First-principles data

cubic CdCl3Cs (Pm-3m); PW91; volume 30.1 Å3/atom [experiment: volume 28.12 Å³/atom (diffraction)]
Zn2SSe (P-4m2); SevenNet-0+D3(BJ) (machine-learned potential); volume 21.1 Å3/atom
zincblende GaN (F-43m); DFT (PBEsol); volume 11.4 Å3/atom [experiment: GaN (P63mc): volume 11.52 Å³/atom (diffraction)]
NiZr (Pm-3m); DFT (PBEsol); volume 15.9 Å3/atom [experiment: NiZr (Cmcm): volume 16.65 Å³/atom (diffraction)]
ClF2V (P4/mmm), +1% (110) biaxial strain; DFT (PBE); volume 18.3 Å3/atom
Ni2NCl (P-4m2); DFT (LDA); volume 12.0 Å3/atom
InN4Sc2Y (P4mm), -1.5% (001) biaxial strain; DFT (PBEsol); volume 12.2 Å3/atom
PdAuAgIn (F-43m), +1.5% biaxial strain in the (111) plane; DFT (LDA); volume 16.9 Å3/atom